Computed values

HSEsol gives rhombohedral ordered GaP0.25As0.75 [R3m, #160] (-0.5% biaxial epitaxial strain on (0001), i.e. {111} referred to the cubic parent cell) a calculated widest gap near the Fermi level of 1.265 eV and a calculated gap between filled and empty levels of 1.265 eV. In the lab, GaP0.25As0.75 (alloy, F-43m) shows a band gap of 1.72 eV (film, photoluminescence).

rVV10 gives an isolated sheet of orthorhombic ordered W0.5Mo0.5O3 [Pmc21, #26] (2-layer stack) (remark: doubtful) an ionization energy of 7.77 eV.

DFT-PBEsol predicts that orthorhombic PbCrO4 [Cmmm, #65] has a volume of 11.7 Å³/atom. Experiment gives PbCrO4 (P21/c) a volume of 14.62 Å³/atom (diffraction).

DFT-PBEsol gives a neutral magnesium monovacancy in rhombohedral Li4CaMgSi2 [R3m, #160] (32-atom supercell) a density of states within about 0.4 eV of the Fermi level of 0.268 states/eV per atom.

DFT-r2SCAN predicts that RbKW2O6 [Fm-3m] (remark: doubtful: the cell and its end members may not have kept one structure) has an energy of mixing from KWO3 and RbWO3 in the Pm-3m structure of 2.442 meV/atom.

DFT-r2SCAN gives a neutral tellurium monovacancy (next to 1 Cd and 3 Hg) in trigonal ordered Cd0.5Hg0.5Te [P3m1, #156] (supercell size: 36 atoms, reference: pure elements) (remark: doubtful: it includes the strain energy of another functional's geometry) a formation energy of 1.99 eV.

DFT-PBEsol gives the (110) surface of δ-TiH2 (7.7 Å thick) a density of states within about 0.2 eV of the Fermi level of 0.487 states/eV per atom.

DFT-PBE predicts that orthorhombic ordered NbAs0.5P0.5 [Imm2, #44] (remark: doubtful) has a density of states within about 0.2 eV of the Fermi level of 0.182 states/eV per atom and a mean Fermi velocity of 3.077 10⁵ m/s.

DFT-PBEsol predicts that the (100) surface of orthorhombic Cu2GeTe3 [Imm2, #44] (6.4 Å thick) has a density of states within about 0.2 eV of the Fermi level of 0.738 states/eV per atom.

SevenNet-l3i5+D3(BJ) (machine-learned potential) predicts that a neutral scandium monovacancy (site 2 of 2) in monoclinic YSc2AlN4 [P2/m, #10] (supercell size: 32 atoms, reference: pure elements) (remark: doubtful: the cell's symmetry or starting geometry may have kept it from a lower structure) has a formation energy of 6.47 eV.

DFT (LDA) gives tetragonal PbCaRu2O6 [I-42m, #121] a net magnetic moment of 0.23 μB/atom.

DFT (LDA) gives tetragonal BaSrRuSnO6 [I-4, #82] (remark: doubtful: the cell and its end members may not have kept one structure) an energy of mixing from Sr2RuSnO6 and Ba2RuSnO6 in the I4/m structure of 9.090 meV/atom.